r2SCAN meta-GGA run on ScTaO4 (scandium tantalate) [#115] (remark: without LO-TO splitting) finished: highest phonon wavenumber at q = 0 (without LO–TO splitting) = 689 cm^-1
DFT (PBE) run on AlN (aluminum nitride), uniaxially strained by +1% along [11-20] (remark: without LO-TO splitting) finished: highest phonon wavenumber at q = 0 (without LO–TO splitting) = 705 cm^-1; vs experiment: AlN (F-43m): highest zone-centre phonon = 646 cm⁻¹ (film, infrared spectroscopic ellipsometry)
PET-OMAD-S (machine-learned potential) run on ordered AlAs0.5Sb0.5 [#156], +1% isotropic strain within the (0001) plane (remark: without LO-TO splitting) finished: highest phonon wavenumber at q = 0 (without LO–TO splitting) = 342 cm^-1
CHGNet 0.3.0 (machine-learned potential) run on CaGeO6Ti2 [#225], P = 6 GPa (remark: without LO-TO splitting) finished: highest phonon wavenumber at q = 0 (without LO–TO splitting) = 901 cm^-1
PET-OMat-S (machine-learned potential) run on ordered In0.2Ga0.4Al0.4Sb [#160] (remark: without LO-TO splitting) finished: highest phonon wavenumber at q = 0 (without LO–TO splitting) = 311 cm^-1
SevenNet-l3i5 (machine-learned potential) run on chalcopyrite lithium indium telluride, +1.5% isotropic strain within the (001) plane (remark: without LO-TO splitting) finished: highest phonon wavenumber at q = 0 (without LO–TO splitting) = 295 cm^-1
PBE+D3(BJ) run on orthorhombic SiS2 [Ibam], at 4 GPa (remark: without LO-TO splitting) finished: highest phonon wavenumber at q = 0 (without LO–TO splitting) = 629 cm^-1; vs experiment: SiS2 (bulk chain structure of edge-sharing tetrahedra, Ibam) at ambient pressure: highest zone-centre phonon = 630 cm⁻¹ (Raman)
DFT (PBEsol) run on ordered Zr0.5Ti0.5O2 [#51] (remark: without LO-TO splitting) finished: highest phonon wavenumber at q = 0 (without LO–TO splitting) = 673 cm^-1; vs experiment: Zr0.5Ti0.5O2 (zirconium titanate, Zr/Ti disordered, Pbcn): highest zone-centre phonon = 790 cm⁻¹ (powder, Raman spectroscopy)
non-SCC DFTB (tight binding) run on C2Si [P3m1], -1.2% biaxial strain in the (0001) plane (remark: without LO-TO splitting) finished: highest phonon wavenumber at q = 0 (without LO–TO splitting) = 1150 cm^-1
GFN1-xTB (tight binding) run on Ni3PdSi4 [#6] (remark: doubtful: it relaxed to a cell whose proportions differ from the given one's by over 8%; without LO-TO splitting) finished: highest phonon wavenumber at q = 0 (without LO–TO splitting) = 323 cm^-1
DFT (PBEsol) run on Cu4In3AlO8 [P2/m] (remark: without LO-TO splitting) finished: highest phonon wavenumber at q = 0 (without LO–TO splitting) = 733 cm^-1
r2SCAN meta-GGA run on CGeSn2 [#115] (remark: without LO-TO splitting) finished: highest phonon wavenumber at q = 0 (without LO–TO splitting) = 479 cm^-1
DFT (PBEsol) run on InNiSb2 [P-4m2] (remark: without LO-TO splitting) finished: highest phonon wavenumber at q = 0 (without LO–TO splitting) = 276 cm^-1
DFT (PBE) run on Nowotny–Juza lithium zinc arsenide (remark: without LO-TO splitting) finished: highest phonon wavenumber at q = 0 (without LO–TO splitting) = 316 cm^-1
DFT (PBEsol) run on rhombohedral bismuth [#166], +0.75% isotropic strain within the (0001) plane (remark: without LO-TO splitting) finished: highest phonon wavenumber at q = 0 (without LO–TO splitting) = 97 cm^-1; vs experiment: unstrained Bi (rhombohedral (A7), R-3m): highest zone-centre phonon = 98 cm⁻¹ (Raman)
SevenNet-l3i5 (machine-learned potential) run on Te2SiO6 [P21/c] (remark: without LO-TO splitting) finished: highest phonon wavenumber at q = 0 (without LO–TO splitting) = 766 cm^-1
DFT (PBEsol) run on ordered Cd0.5Hg0.5Te [#156] (remark: without LO-TO splitting) finished: highest phonon wavenumber at q = 0 (without LO–TO splitting) = 143 cm^-1
SevenNet-l3i5 (machine-learned potential) run on Cu2IrPt [#160] (remark: without LO-TO splitting) finished: highest phonon wavenumber at q = 0 (without LO–TO splitting) = 237 cm^-1
r2SCAN+D3(BJ)-ATM run on In5ScN6 [P31m] (remark: without LO-TO splitting) finished: highest phonon wavenumber at q = 0 (without LO–TO splitting) = 598 cm^-1
DFT (PBEsol) run on Zn2SeTe [P3m1], +3% biaxial strain in the (0001) plane (remark: without LO-TO splitting) finished: highest phonon wavenumber at q = 0 (without LO–TO splitting) = 208 cm^-1
MACE-MPA-0 (machine-learned potential) run on MoO12Te3 [#83] (remark: without LO-TO splitting) finished: highest phonon wavenumber at q = 0 (without LO–TO splitting) = 872 cm^-1
PET-MAD-S 1.6 (machine-learned potential) run on BaN3Sn [#221] (remark: without LO-TO splitting) finished: highest phonon wavenumber at q = 0 (without LO–TO splitting) = 654 cm^-1
rev-vdW-DF2 run on D022 Al3Mo (remark: without LO-TO splitting) finished: highest phonon wavenumber at q = 0 (without LO–TO splitting) = 370 cm^-1
PET-MAD-S 1.6 (machine-learned potential) run on ordered HgS0.5Se0.5 [#166] (remark: without LO-TO splitting) finished: highest phonon wavenumber at q = 0 (without LO–TO splitting) = 196 cm^-1
EAM (force field) run on Co2FePd [#99] (remark: without LO-TO splitting) finished: highest phonon wavenumber at q = 0 (without LO–TO splitting) = 291 cm^-1
DFT (PBE) run on HfLi8O6 [#148] (remark: without LO-TO splitting) finished: highest phonon wavenumber at q = 0 (without LO–TO splitting) = 662 cm^-1
MACE-MPA-0 (machine-learned potential) run on InLiSe [#123] (remark: without LO-TO splitting) finished: highest phonon wavenumber at q = 0 (without LO–TO splitting) = 282 cm^-1
PBE+D3(BJ) run on ordered W0.5Mo0.5O2 [#187], uniaxially strained by -0.5% along [1-100] (remark: without LO-TO splitting) finished: highest phonon wavenumber at q = 0 (without LO–TO splitting) = 724 cm^-1
SevenNet-0 (machine-learned potential) run on Ti2Ta2NbNi5 [P4/mmm] (remark: without LO-TO splitting) finished: highest phonon wavenumber at q = 0 (without LO–TO splitting) = 207 cm^-1
r2SCAN meta-GGA run on ordered RuGe0.5Si0.5 [#123] (remark: without LO-TO splitting) finished: highest phonon wavenumber at q = 0 (without LO–TO splitting) = 278 cm^-1
r2SCAN meta-GGA run on Co2Hf [#227], P = 12 GPa (remark: without LO-TO splitting) finished: highest phonon wavenumber at q = 0 (without LO–TO splitting) = 364 cm^-1
DFT-LDA run on AlGa2P2Sb [#44] (remark: without LO-TO splitting) finished: highest phonon wavenumber at q = 0 (without LO–TO splitting) = 414 cm^-1